CsSiTe3 [P-1] by PET-OMat-S+D3(BJ) (machine-learned potential) (remark: without LO-TO splitting) => highest optical phonon frequency at Γ 377 cm^-1
SrCaAuAl [Amm2] by PET-OMAD-S (machine-learned potential) (remark: without LO-TO splitting) => highest optical phonon frequency at Γ 267 cm^-1
Ga8PAs7 [R3m] by DFT-PBEsol => wavenumber of the lowest-lying optical phonon at the Brillouin zone centre (negative if imaginary) 31.54 cm^-1, average κ$_L$ at 300 K 27.52 W m⁻¹ K⁻¹, lattice thermal conductivity perpendicular to the c axis at 300 K 29.46 W m⁻¹ K⁻¹, c-axis phonon thermal conductivity κ$_{ph}$ at T = 300 K 23.64 W m⁻¹ K⁻¹, Tr(κ$_L$)/3 at 300 K with zero isotopic mass variance 27.98 W m⁻¹ K⁻¹
Cs$_4$RbCuO$_2$S [P4/mmm] by DFT-HSE06 => theoretical minimum vertical band gap 2.155 eV
TaTiCN [Pmm2] by DFT-PBEsol => volume 11 Å³/atom
chalcopyrite zinc germanium arsenide, +1.2% biaxial strain in the (001) plane by DFT-r2SCAN => theoretical electronic band gap 0.5 eV [experiment: unstrained ZnGeAs2 (chalcopyrite, I-42d): band gap = 1.15 eV (at Γ)]
CrMn$_2$Ni [Fm$\bar{3}$m] by DFT-r2SCAN (remark: without LO-TO splitting) => highest optical phonon frequency at Γ 274 cm^-1
Zr$_3$Zn [Pmmm] by HISS => wavenumber of the lowest-lying optical phonon at the Brillouin zone centre (negative if imaginary) 112.9 cm^-1
Ir$_2$CoAl$_4$ [R$\bar{3}$m] by DFT-PBEsol => wavenumber of the lowest-lying optical phonon at the Brillouin zone centre (negative if imaginary) 73.82 cm^-1
In$_2$CdF$_4$ [I4/mmm] by optB88-vdW (remark: without LO-TO splitting) => highest optical phonon frequency at Γ 351 cm^-1
CaZnSn [C2/m] by DFT-PBEsol => wavenumber of the lowest-lying optical phonon at the Brillouin zone centre (negative if imaginary) 67.13 cm^-1, λ$_{ep}$ 0.444, electronic MFP λ$_e$ (T = 300 K) 5.870 nm
Cd2Zn3O5 [Cm] by MACE-MPA-0 (machine-learned potential) => volume 14 Å³/atom
BaOs$_2$O$_6$ [P$\bar{3}$1m] by DFT-r2SCAN => elastic modulus C$_{33}$ 89.02 GPa, elastic modulus C$_{44}$ 32.93 GPa, ν$_H$ 0.365, isotropic aggregate V$_P$ 4.302 km s⁻¹, polycrystalline shear wave velocity 1.986 km s⁻¹, θ$_D$ from elastic constants 268.8 K
GaBNSb [P3m1], +3.6% biaxial strain in the (0001) plane by DFT-r2SCAN => D(E) averaged from about 0.2 eV below to about 0.2 eV above E$_F$ 0.128 states/eV per atom, isotropically averaged Drude plasma energy 2.603 eV, basal-plane Drude plasma energy ħω_p 2.933 eV, (ρλ)_avg over directions 42.04 10⁻¹⁶ Ω m², in-plane ρλ product 33.34 10⁻¹⁶ Ω m², strain energy 31.55 meV atom⁻¹
Nb$_5$VIn$_2$ [I4/mmm] by r2SCAN+SOC => theoretical electronic band gap 0.0 eV
bromosilane [Cmc2$_1$], at 2 GPa by r2SCAN+D3(BJ) => volume 15 Å³/atom
CsSbO$_2$ [C2/c] by DFT-PBEsol => volume 23 Å³/atom
C40 CrSi2 [P6222], +1.5% uniaxial strain along [11-20] by DFT-r2SCAN => theoretical electronic band gap 0.6 eV [experiment: unstrained CrSi2 (hexagonal C40, P6222): band gap = 0.4 eV (quoted from earlier experiments)]
ZnAl2SeS3 [Cm] by DFT-HSE06 => theoretical minimum vertical band gap 3.671 eV
MoMnIrNi [Pmmm] by PBEsol+SOC (remark: doubtful) => theoretical electronic band gap 0.0 eV
Ir$_2$CdAl [P4/mmm] by DFT-PBEsol => elastic modulus C$_{13}$ 182.4 GPa, elastic modulus C$_{33}$ 244.4 GPa, elastic modulus C$_{44}$ 120.3 GPa, ν$_H$ 0.321, isotropic aggregate V$_P$ 4.686 km s⁻¹, polycrystalline shear wave velocity 2.405 km s⁻¹
4H-tin disulfide by rev-vdW-DF2 (remark: without LO-TO splitting) => highest optical phonon frequency at Γ 344 cm^-1 [experiment: SnS2 (P-3m1): highest zone-centre phonon = 339 cm⁻¹ (single crystal, room-temperature far-infrared reflectivity)]
Ga$_2$AlBAs$_4$ [P3m1] by DFT (LDA) (remark: doubtful: it includes the strain energy of another functional's geometry) => enthalpy of formation -0.1 eV per atom
Ge$_2$Si$_2$C [R3m], +2.4% biaxial strain in the (0001) plane by DFT-HSE06 => theoretical electronic band gap 0.0 eV
Ba$_2$SnPbO$_6$ [C2/m] by DFT-HSE06 => shortest Ba–neighbor distance in the first coordination shell 2.729 angstrom, maximum first-shell bond length around barium 3.227 angstrom
CsMg$_2$GaSe$_4$ [I$\bar{4}$2m] by TM => hole effective mass (harmonic mean over directions) 0.640 m0
Na$_5$LiTePo$_2$ [Imm2] by DFT-r2SCAN => total (electronic + ionic) dielectric constant 8
ScZrRuRh [F-43m] by PET-OMat-S (machine-learned potential) => isotropic aggregate V$_P$ 5.387 km s⁻¹, polycrystalline shear wave velocity 2.768 km s⁻¹, θ$_D$ from elastic constants 357.4 K
Ba$_2$LuBiO$_6$ [Fm$\bar{3}$m] by OFR2 => volume 15 Å³/atom
orthorhombic SiS2 [Ibam], -0.5% uniaxial strain along [100] by r2SCAN+D3(BJ) => wavenumber of the lowest-lying optical phonon at the Brillouin zone centre (negative if imaginary) 83.58 cm^-1
Sc$_2$NiAg [Fm$\bar{3}$m] by DFT (LDA) => volume 17 Å³/atom
Ba2AuO2Br [R-3m] by MACE-MPA-0 (machine-learned potential) (remark: without LO-TO splitting) => highest optical phonon frequency at Γ 505 cm^-1